At the r²SCAN level, Ti3MoSi3Ge [Pm] (-3% uniaxial strain along [100], other dimensions held) shows a mean nearest-neighbour distance of 2.562 Å, a distance from germanium to the closest atom in its first coordination shell of 2.612 Å and a longest Ge bond length in the first coordination shell of 2.871 Å. According to HSE06@PBE, a sheet of BN (+1% biaxial strain in its plane) has a computed minimum direct band gap of 6.055 eV. At the LDA level, SnTe [R-3m] (on the lattice of GeTe) shows a K_0 of 98 GPa. In the lab, unstrained SnTe (Fm-3m) shows a bulk modulus of 37.8 GPa (isotropic average of measured elastic constants). According to LDA, cubic MgMn₂Se₄ [Fd3̄m, cubic] has a volume per atom of 19.5 Å3/atom. According to r2SCAN0, NiPS3 [C2/m] (+1.5% biaxial strain in the (001) plane) has a magnetization M of 0.00 Bohr magnetons per atom. According to GW (G0W0 from PBE), anatase HfO2 [I41/amd] (-1% biaxial strain in the (001) plane) has a computed electronic band gap of 6.42 eV. As measured, unstrained HfO2 (amorphous) has a band gap of 5.7 eV (electron energy loss spectroscopy). At the vdW-DF-C09 level, HfSi2O6 [C222] (at 4 GPa) shows a volume per atom of 16.3 Å3/atom. At the GGA-PBE level, hexagonal Ni₂Cu₃Al₃ [P6̄m2, hexagonal] shows a formation enthalpy of -0.28 eV atom⁻¹. According to r²SCAN, CoPbH3 [Cmcm] has a DOS near E_F (about ±0.2 eV) of 0.463 states/eV per atom. At the GGA-PBEsol level, RuCoPtSi6 [Imm2] shows a DOS near E_F (about ±0.2 eV) of 0.213 states/eV per atom. According to PET-OMat-S (machine-learned potential), double perovskite barium ferromolybdate [Fm3̄m, cubic] (uniaxially strained by +1.5% along [111]) has a volume per atom of 14.1 Å3/atom. Experiment gives unstrained Ba2FeMoO6 (Fm-3m) a volume of 13.13 Å³/atom (diffraction). According to rev-vdW-DF2, ScGe2SbTe5 [P3m1] has a volume per atom of 29.2 Å3/atom. At the r²SCAN level, RuTiCN [P63mc] (at 2 GPa) shows a volume per atom of 10.5 Å3/atom. At the r²SCAN level, ZrTi3Si8 [Amm2] (+1.5% uniaxial strain along [100]) (remark: doubtful: the average over energy may be far from the value at the Fermi level itself, and can even change the other way) shows a DOS near E_F (about ±0.4 eV) of 0.262 states/eV per atom. According to PBE+SOC, a two-dimensional structure of ordered Hf₀.₇₅Ti₀.₂₅SeTe has a DOS near E_F (about ±0.2 eV) of 0.241 states/eV per atom. At the PET-OMAD-S (machine-learned potential) level, trigonal Co₂NiSi₆ [P3̄m1, trigonal] ((0001) plane strained biaxially by -1.5%, remaining dimensions unchanged) shows an elastic strain energy of 7.659 meV per atom and an avg. in-plane stress (+ = tension) of -6.559 GPa.